First-principles data

1. orthorhombic YLaO3 [Pnma]: G0W0+BSE refractive index at λ = 589 nm from the Bethe–Salpeter equation 2.008
2. MgO, +1.5% uniaxial strain parallel to [111]: HSE06+BSE refractive index at λ = 589 nm from the Bethe–Salpeter equation 1.852; vs lab value: unstrained MgO (periclase, Fm-3m): refractive index 1.74 (visible light)
3. ZnMg2O3 [Immm], strained +1.2% in shear between [010] and [100]: HSE06+BSE refractive index at λ = 589 nm from the Bethe–Salpeter equation 1.962
4. ordered Ga0.5Al0.5N [Pmn21]: HSE06+BSE refractive index at λ = 589 nm from the Bethe–Salpeter equation 2.305
5. Ga2O3 [R3m], on the lattice of Al2O3: HSE06+BSE refractive index at λ = 589 nm from the Bethe–Salpeter equation 1.941; vs lab value: unstrained Ga2O3 (β, C2/m): refractive index 1.9 (approximate, near infrared)
6. anatase TiO2 [I41/amd]: HSE06+BSE refractive index at λ = 589 nm from the Bethe–Salpeter equation 2.540; vs lab value: refractive index 2.45 (anatase)
7. Sr2SiO4 [I4/mmm]: HSE06+BSE refractive index at λ = 589 nm from the Bethe–Salpeter equation 1.938; vs lab value: Sr2SiO4 (P21/c): refractive index 1.727 (at 656 nm, middle principal value, dispersion immersion method)
8. SrS2 [I4/mcm], external pressure of 4.5 GPa: HSE06+BSE refractive index at λ = 589 nm from the Bethe–Salpeter equation 2.508
9. MgLu2HfO6 [R-3]: HSE06+BSE refractive index at λ = 589 nm from the Bethe–Salpeter equation 2.069
10. AlGa2InO6 [R-3], external pressure of 2.5 GPa: HSE06+BSE refractive index at λ = 589 nm from the Bethe–Salpeter equation 1.991
11. 4H-SiC, +0.8% uniaxial strain parallel to [11-20]: HSE06+BSE refractive index at λ = 589 nm from the Bethe–Salpeter equation 2.707; vs lab value: unstrained SiC (4H, P63mc): refractive index 2.7
12. GaAl2N3 [Immm], at 4 GPa: HSE06+BSE refractive index at λ = 589 nm from the Bethe–Salpeter equation 2.421; vs lab value: GaAl2N3 (alloy, P63mc): refractive index 2.211 (film, along c, prism coupling at 632.8 nm)
13. InTlCs2Br4 [P2/m]: G0W0+BSE refractive index at λ = 589 nm from the Bethe–Salpeter equation 1.962
14. AlInMgO4 [R3m]: G0W0+BSE refractive index at λ = 589 nm from the Bethe–Salpeter equation 1.845
15. ordered Mg0.5Zn0.5Se [R3m]: G0W0+BSE refractive index at λ = 589 nm from the Bethe–Salpeter equation 2.675
16. Al2GaBN4 [I-4], external pressure of 8 GPa: HSE06+BSE refractive index at λ = 589 nm from the Bethe–Salpeter equation 2.265
17. MgB2GeN4 [I-42m], external pressure of 8 GPa: HSE06+BSE refractive index at λ = 589 nm from the Bethe–Salpeter equation 2.299
18. Na2CaO2 [P-3m1]: HSE06+BSE refractive index at λ = 589 nm from the Bethe–Salpeter equation 1.989
19. CaSrCs2H6 [Fm-3m]: HSE06+BSE refractive index at λ = 589 nm from the Bethe–Salpeter equation 2.111
20. KAs4O6I [P6/mmm]: HSE06+BSE refractive index at λ = 589 nm from the Bethe–Salpeter equation 2.251
21. Ca3SrSiGeO8 [C2]: HSE06+BSE refractive index at λ = 589 nm from the Bethe–Salpeter equation 1.840
22. Ca2SF2 [P-3m1]: HSE06+BSE refractive index at λ = 589 nm from the Bethe–Salpeter equation 2.006
23. pyrochlore Lu2Ti2O7 [Fd-3m], at 6 GPa: HSE06+BSE refractive index at λ = 589 nm from the Bethe–Salpeter equation 2.424
24. GeTi3O8 [P2/m]: HSE06+BSE refractive index at λ = 589 nm from the Bethe–Salpeter equation 2.535